First-principles data

AgCd3 (Cmmm, No. 65) by r2SCAN meta-GGA (remark: without LO-TO splitting) => maximum zone-center phonon frequency (no LO-TO splitting) 152 cm-1
CdAgI3 (C2/m, No. 12) by SevenNet-0+D3(BJ) (machine-learned potential) (remark: without LO-TO splitting) => maximum zone-center phonon frequency (no LO-TO splitting) 147 cm-1
Sr2LiNSe (P4/mmm, No. 123) by PET-OMAD-S (machine-learned potential) (remark: without LO-TO splitting) => maximum zone-center phonon frequency (no LO-TO splitting) 502 cm-1
CsRbCaCl4 (I4mm), -2.4% biaxial strain in the (001) plane by r2SCAN meta-GGA (remark: without LO-TO splitting) => maximum zone-center phonon frequency (no LO-TO splitting) 339 cm-1
PtS (P42/mmc), -4.5% biaxial strain in the (100) plane by DFT (PBEsol) (remark: without LO-TO splitting) => maximum zone-center phonon frequency (no LO-TO splitting) 534 cm-1
Hg5SSeTe3 (R3m, No. 160), uniaxially strained by -1% along [0001] by SevenNet-l3i5 (machine-learned potential) (remark: without LO-TO splitting) => maximum zone-center phonon frequency (no LO-TO splitting) 221 cm-1
wurtzite gallium mononitride (P6_3mc, No. 186), +3% (11-20) biaxial strain by DFT (PBEsol) (remark: without LO-TO splitting) => maximum zone-center phonon frequency (no LO-TO splitting) 631 cm-1 [experimental value: unstrained GaN (P63mc): highest zone-centre phonon 692 cm⁻¹ (300 K, inelastic x-ray scattering)]
ZnHgTe2 (P-4m2, No. 115) by r2SCAN meta-GGA (remark: without LO-TO splitting) => maximum zone-center phonon frequency (no LO-TO splitting) 178 cm-1
Ga5AsSb4 (Cm), on the lattice of In5AsSb4 by PET-MAD-S 1.6+D3(BJ) (machine-learned potential) (remark: without LO-TO splitting) => maximum zone-center phonon frequency (no LO-TO splitting) 194 cm-1
B1 hafnium(IV) carbide, +2% (111) biaxial strain by HISS+SOC (remark: without LO-TO splitting) => maximum zone-center phonon frequency (no LO-TO splitting) 390 cm-1
AlGaCaSe2S2 (P2_1, No. 4) by DFT (PBEsol) (remark: without LO-TO splitting) => maximum zone-center phonon frequency (no LO-TO splitting) 442 cm-1
GaTaO4 (gallium orthotantalate) (F-43m, No. 216), using the GaVO4 cell parameters by DFT (PBEsol) (remark: without LO-TO splitting) => maximum zone-center phonon frequency (no LO-TO splitting) 1224 cm-1
Ni2SrSi2N (I4/mmm, No. 139), uniaxially strained by +1% along [100] by r2SCAN meta-GGA (remark: without LO-TO splitting) => maximum zone-center phonon frequency (no LO-TO splitting) 943 cm-1
HfLa2N (Immm, No. 71) by PET-OMat-S (machine-learned potential) (remark: without LO-TO splitting) => maximum zone-center phonon frequency (no LO-TO splitting) 477 cm-1
Ga5In3P8 (R3m, No. 160) by DFT (PBEsol) (remark: without LO-TO splitting) => maximum zone-center phonon frequency (no LO-TO splitting) 378 cm-1
Ag5YBa2S6 (C2/m, No. 12) by DFT (PBEsol) (remark: without LO-TO splitting) => maximum zone-center phonon frequency (no LO-TO splitting) 329 cm-1